First-principles data

| Crystal | Symmetry | Case | lab value | Theory | Remark | Result |
|---|---|---|---|---|---|---|
| FeTeSe | Pmn21 | - | - | PBEsol | doubtful: the gap is so narrow that the bands may be inverted | conduction-band effective mass 1.23 m_0 |
| CuAl2-type NiZr2 | - | biaxially strained by -0.8% in the (001) plane | unstrained NiZr2 (I4/mcm): volume = 18.32 Å³/atom (diffraction) | MACE-MPA-0 (machine-learned potential) | - | cell volume per atom 18.6 A^3/atom |
| Co2IrRh | R-3m, rhombohedral | - | - | LDA | - | DOS near EF (about ±0.2 eV) 1.488 states/eV per atom; average electron speed at the Fermi level 3.415 10⁵ m/s; spin polarization around the Fermi energy -17.18 %; largest single-site spin moment (m_max) 1.712 Bohr magnetons |
| ordered Mg0.75Zn0.25S | Pm-3m, cubic | in the Mg3ZnSe4 lattice | - | PBE | - | mean distance to the closest neighbouring atom 2.737 Å; S-site bond length averaged over the 6 nearest neighbours 2.737 Å |
| CdTiBi2 | R-3m | - | - | PET-OMat-S (machine-learned potential) | - | cell volume per atom 26.5 A^3/atom |
| GaLuN3Sc | I4mm, tetragonal | - | - | PET-OMAD-S (machine-learned potential) | without LO-TO splitting | highest-frequency Γ mode without LO–TO splitting 646 cm^-1 |
| Ba2ZrPbO6 | I4/m | - | - | LDA | - | conduction-band effective mass 0.38 m_0 |
| ordered GeS0.75Se0.25Te | P3m1, trigonal | - | - | rev-vdW-DF2 | - | heat of formation -0.07 eV/atom |
| AlC2PbY6 | P4/mmm, tetragonal | -3% biaxial (001) strain at constant perpendicular cell length | - | LDA | - | electronic density of states at the Fermi level N(EF) 0.302 states/eV per atom; strain energy 32.18 meV atom⁻¹; average in-plane normal stress (+ tensile, − compressive) -8.273 GPa |
| Ru2TaTi | Fm-3m, cubic | at a pressure of 12 GPa | - | LDA | without LO-TO splitting | highest-frequency Γ mode without LO–TO splitting 237 cm^-1 |
| Co9NbTaTi | P4mm, tetragonal | - | - | PBEsol | - | DOS near EF (about ±0.4 eV) 1.149 states/eV per atom |
| thallium lead triiodide | Cmcm, orthorhombic | - | band gap = 2.3 eV | HSEsol | - | theoretical direct band gap 2.806 eV |
| CdO2STi | P4/mmm, tetragonal | - | - | r2SCAN+rVV10 | - | DOS near EF (about ±0.2 eV) 0.098 states/eV per atom |
| As4CdMg4Pd | Pm, monoclinic | - | - | PBEsol | without LO-TO splitting | highest-frequency Γ mode without LO–TO splitting 290 cm^-1 |
| strontium titanium trioxide | P4mm, tetragonal | biaxially strained by +1.6% in the (001) plane | unstrained SrTiO3 (perovskite, Pm-3m): smallest direct gap = 3.75 eV (ellipsometry) | r2SCAN | - | theoretical direct band gap 2.557 eV |
| AlB2Sb3 | Cmc21, orthorhombic | at a pressure of 16 GPa | - | LDA | - | theoretical energy band gap 0.00 eV |